Simulation summary

Task: estimate the GGA-PBE result for the ZrSiC2 (10-10) surface in P6_3mc (5.9 Å film).
Answer: ionization energy 4.4 eV

Q: What does WC give for the Li2TaNbO6 (11-20) surface in R-3 (10.4 Å film) (remark: doubtful: the cells may differ in a second way, such as a distortion that only some of them made, so their differences needn't come from the stated change)?
A: The ionization energy is 6.8 eV.

Task: estimate the DFT-LDA result for the hexagonal-diamond Ge (10-11) surface (14.0 Å film, hydrogen-capped).
Answer: ionization energy 4.0 eV

Q: What does DFT-LDA give for a two-dimensional (2D) nanosheet of BiSbS3 in Cm (1 layer) (remark: doubtful)?
A: The ionization energy is 6.1 eV.

Task: estimate the HSE06@PBE result for the α-cristobalite SiO2 (001) surface in P4_32_12 (5.3 Å film).
Answer: ionization energy 9.4 eV
As measured, SiO2 (amorphous) has an ionisation energy of 9.4 eV.

Q: What does PBE+D3(BJ) give for a two-dimensional (2D) nanosheet of WS2 in P6_3/mmc (5 layers)?
A: The ionization energy is 5.0 eV.
In experiments on WS2 (R3m), the ionisation energy is 5.74 eV (film, 1 layer).

Q: What does GGA-PBEsol give for the monoclinic ZrO2 (001) surface (10.4 Å film)?
A: The ionization energy is 7.1 eV.

Task: estimate the DFT-LDA result for the SnHfO4 (100) surface in Cmmm (10.2 Å film).
Answer: ionization energy 7.6 eV